DFT results

Na2HfSeO6 [R-3, #148] / PBEsol / second-order elastic constant C13: 91.85 GPa / second-order elastic constant C33: 258.8 GPa / second-order elastic constant C44: 79.31 GPa / Poisson's ratio (Hill): 0.259 / polycrystalline P-wave velocity: 6.697 km s⁻¹ / vt (polycrystal): 3.818 km s⁻¹
A15 Nb3Rh, (111) in-plane biaxial strain of -1% / r2SCAN (remark: without LO-TO splitting) / highest Γ-point phonon frequency: 301 cm⁻¹
GeSi3C3Sn [Cm], -0.5% biaxial strain in the (010) plane / r2SCAN / cell volume per atom: 13.7 Å3/atom
SrZrPt2Zn2 [P-3m1, #164] / LDA / electronic density of states near the Fermi level (within about 0.2 eV): 0.669 states/eV per atom
MgAlGaSnAs4 [I-4, #82] / HISS (remark: without LO-TO splitting) / highest Γ-point phonon frequency: 347 cm⁻¹
HfOsIrAl [F-43m] / PBEsol / second-order elastic constant C44: 134.4 GPa / Poisson's ratio (Hill): 0.274 / polycrystalline P-wave velocity: 5.139 km s⁻¹ / vt (polycrystal): 2.869 km s⁻¹ / θD from the mean sound velocity: 384.1 K
CoCuAu8 [Cmmm] / r²SCAN+rVV10 (remark: not the ground state) / cell volume per atom: 16.2 Å3/atom
Rb2LiZrOF5 [I4mm, #107] / HSE06 / calculated minimum direct energy gap: 6.927 eV
GaAlSTeSe [P1, #1] / MS2 (remark: doubtful: it includes the strain energy of another functional's geometry) / formation energy referenced to the Cc phases of GaAlSSe2 and GaAlSTe2: 8.767 meV atom⁻¹
CdSiN2 [I-42d, #122] / BLYP+D3(BJ) / cell volume per atom: 12.0 Å3/atom
Pd2NiSn4 [R-3m, #166] / PBEsol / K0: 108 GPa
TiNi4Pt [F-43m, #216] / PBEsol (remark: without LO-TO splitting) / highest Γ-point phonon frequency: 433 cm⁻¹
Au2ZnGe [Fm-3m, #225] / r2SCAN / cell volume per atom: 17.1 Å3/atom
BaCa3Zn4Ge4 [C2/m, #12], under uniaxial strain of -1.6% in the [001] direction / r2SCAN / largest Ca–ligand distance in the first coordination shell: 3.414 Å / ⟨ε⊥⟩: 0.365 %
ZnMg3SeTeS2 [Pmm2, #25] / PBEsol / ε∞ (isotropic average): 5.334 / static refractive index n(0) averaged over directions: 2.310
SbTe5 [P2/m] / r²SCAN+SOC / electronic density of states near the Fermi level (within about 0.4 eV): 0.417 states/eV per atom
Pt2AgCu [P4mm] / EAM (force field) / K0: 171 GPa
tin monoselenide [P3m1, #156], (0001) in-plane biaxial strain of +2.4% / r²SCAN+rVV10 / wavenumber of the lowest-lying optical phonon at the Brillouin zone centre (negative if imaginary): 139.8 cm⁻¹
Sn2Si3Ge5 [R3m, #160] / PBEsol / K0: 65 GPa
MgRhSi [P-62m, #189] / optB88-vdW / electronic density of states near the Fermi level (within about 0.2 eV): 0.345 states/eV per atom
Ga4Al3As7 [R3m, #160] / PBEsol (remark: doubtful) / ε∞ (isotropic average): 11.87 / lattice thermal conductivity at 300 K, averaged over x, y and z: 28.36 W m-1 K-1 / κL perpendicular to c at 300 K: 32.04 W m-1 K-1 / κL along the c axis at 300 K: 20.98 W m-1 K-1 / direction-averaged lattice contribution to the thermal conductivity at 300 K with every element isotopically pure: 28.66 W m-1 K-1 / static refractive index n(0) averaged over directions: 3.446
ScInO3 [Pnma, #62] / HSE06 / E_f: -2.55 eV/atom
Mo3Rh2Cu3 [Amm2] / PET-MAD-S 1.6 (machine-learned potential) (remark: doubtful: it relaxed to a cell whose proportions differ from the given one's by over 8%) / E_f: 0.18 eV/atom
Zn3N2 [P-3m1] / PBEsol (remark: without LO-TO splitting) / highest Γ-point phonon frequency: 405 cm⁻¹
zinc-blende strontium oxide / PBEsol (remark: without LO-TO splitting) / highest Γ-point phonon frequency: 326 cm⁻¹ [experiment: SrO (Fm-3m): highest zone-centre phonon = 227 cm⁻¹ (infrared dielectric response)]
ScCd3AlO6 [R3m, #160] / HSE06 / lattice parameter a: 3.373 Å / cell parameter along the c axis: 44.66 Å / crystal density: 5.721 g/cm³ / mean nearest-neighbor separation: 2.054 Å / minimum first-shell coordination distance d_min of Al: 1.842 Å / largest Al–ligand distance in the first coordination shell: 1.947 Å
AgAsF4 [P4/mmm, #123] / TASK (remark: doubtful) / orientationally averaged effective hole mass (harmonic average): 7.472 m_e
KLaTi2O6 [Imm2, #44] / HSE06 / E_f: -3.19 eV/atom
GaAl4N2As3 [R3m, #160] / SCAN+rVV10 / electronic density of states near the Fermi level (within about 0.2 eV): 0.043 states/eV per atom
In3YSb2Se6 [Cm, #8] / rMS-RPBEl (remark: doubtful: it includes the strain energy of another functional's geometry) / E_f: -0.54 eV/atom
BaZrSi2O7 [C2, #5], fixed SrZrSi2O7 cell / r2SCAN / mean nearest-neighbor separation: 1.733 Å / mean distance between the barium site and the 4 closest atoms: 2.495 Å
In4AsPBi2 [I-4, #82] / PET-MAD-S 1.6+D3(BJ) (machine-learned potential) / cell volume per atom: 31.6 Å3/atom